{"formula": "BaGa2O4", "sg": "Ama2, #40", "xc": "DFT-r2SCAN", "hole effective mass m_h* harmonically averaged over directions [mₑ]": 1.591, "highest phonon frequency at q = 0 for the cell used in the calculation [cm⁻¹]": 804.3}
{"formula": "MgCu2GeSeTe3", "sg": "Cm, #8", "case": "lattice parameters set to MgCu2SiSeTe3 values", "xc": "DFT-PBEsol", "calculated direct band gap [eV]": 0.190}
{"formula": "Cr2Ni5Pt", "sg": "I4/mmm, #139", "xc": "rev-vdW-DF2", "remark": "doubtful", "net magnetization [μB/atom]": 0.55}
{"formula": "HfGaAl", "sg": "P4/nmm", "xc": "DFT-r2SCAN", "remark": "doubtful", "bare in-plane plasma frequency ω_p,ab [eV]": 3.787}
{"formula": "ordered In0.25Al0.75Se", "sg": "P6_3mc, #186", "case": "under an applied pressure of 3 GPa", "xc": "HSE06+D3(BJ)", "calculated direct band gap [eV]": 2.635}
{"formula": "ordered Cs0.5Rb0.5LiTe", "sg": "P4mm, #99", "xc": "SG4", "remark": "without LO-TO splitting", "highest Γ-point phonon frequency [cm⁻¹]": 319}
{"formula": "RbLiSeO4", "sg": "F-43m, #216", "xc": "DFT-HSE06", "cell volume per atom [Å³/atom]": 18.9}
{"formula": "Si3CO8", "sg": "C2", "xc": "DD-RSH-CAM", "calculated bandgap [eV]": 10.76}
{"formula": "ZrTeHBr", "sg": "R3m, #160", "xc": "rVV10", "effective mass of electrons [mₑ]": 0.78}
{"formula": "MgZnSi", "sg": "F-43m, #216", "xc": "DFT (LDA)", "near-Fermi-level density of states (DOS, window half-width ≈ 0.4 eV) [states/eV per atom]": 0.130, "highest phonon frequency at q = 0 for the cell used in the calculation [cm⁻¹]": 343.8}
{"formula": "ordered MgPb2Te0.5S0.5Se2", "sg": "C2/m, #12", "xc": "PET-MAD-S 1.6 (machine-learned potential)", "cell volume per atom [Å³/atom]": 27.0}
{"formula": "Ba2AlNbO6", "sg": "Fm-3m, #225", "case": "under an applied pressure of 1.5 GPa", "xc": "HSE06+BSE", "E_B of the lowest-lying direct exciton [eV]": 0.779, "n(589 nm) with excitonic effects": 2.262}
{"formula": "BaCdTiSe4", "sg": "P4/nbm", "xc": "DFT-PBEsol", "effective mass of electrons [mₑ]": 1.47}
{"formula": "MgCd2Be2Te5", "sg": "I-4m2, #119", "case": "[001]–[110] shear strain: +1.12%", "xc": "r²SCAN+D3(BJ)", "average high-frequency dielectric constant": 6.721, "isotropically averaged refractive index n(λ → ∞)": 2.593}
{"formula": "MgCd2S3", "sg": "P-3m1, #164", "case": "biaxially strained by -1% in the (0001) plane", "xc": "DFT-HSE06", "calculated direct band gap [eV]": 2.506}
{"formula": "TaPd6Sb", "sg": "P4/mmm", "xc": "DFT-PBEsol", "lowest optical-branch frequency at the BZ center (negative for an imaginary mode) [cm⁻¹]": 82.41, "basal-plane resistivity due to electron-phonon scattering at room temperature [μΩ·cm]": 31.95, "phonon-limited electrical resistivity ρ_c at room temperature [μΩ·cm]": 42.96, "electron-phonon coupling constant λ": 0.292, "mean free path of electrons at room temperature [nm]": 5.743}
{"formula": "ordered Mg0.25Hg0.5Zn0.25Te", "sg": "P-4m2, #115", "xc": "DFT-PBEsol", "lowest optical-branch frequency at the BZ center (negative for an imaginary mode) [cm⁻¹]": 23.04}
{"formula": "ZrPt5", "sg": "Cmmm, #65", "xc": "MS-B86bl", "remark": "doubtful: it includes the strain energy of another functional's geometry", "formation enthalpy [eV/atom]": -0.73}
{"formula": "XA-type Fe2CoSi", "xc": "BEEF-vdW", "net magnetization [μB/atom]": 1.25, "expt.": "saturation moment per atom 1.3 μB (polycrystal, 1.8 K, SQUID magnetometry)"}
{"formula": "SnGe5SiC", "sg": "Pm", "xc": "DFT-PBEsol", "cell volume per atom [Å³/atom]": 20.5}
{"formula": "MgBi2S6", "sg": "C2/m, #12", "xc": "DFT (LDA)", "calculated bandgap [eV]": 0.37}
{"formula": "Al2Ga2NAs3", "sg": "Pmm2, #25", "xc": "DFT-r2SCAN", "calculated direct band gap [eV]": 0.598}
{"formula": "TaWMo2N4", "sg": "P-3m1, #164", "case": "under an applied pressure of 12 GPa", "xc": "PBEsol+DMFT", "long-time d-shell moment in the paramagnet (maximum over sites) [Bohr magnetons]": 0.073, "largest unscreened (instantaneous) d-shell local moment [Bohr magnetons]": 1.670, "quasiparticle mass enhancement factor m*/m_b": 1.047}
{"formula": "PtNO2F6", "sg": "Cmmm, #65", "case": "under an applied pressure of 3 GPa", "xc": "DFT (LDA)", "near-Fermi-level density of states (DOS, window half-width ≈ 0.2 eV) [states/eV per atom]": 0.692, "spin polarization around the Fermi energy [%]": -54.34, "highest spin magnetic moment among all atomic sites [Bohr magnetons]": 0.448}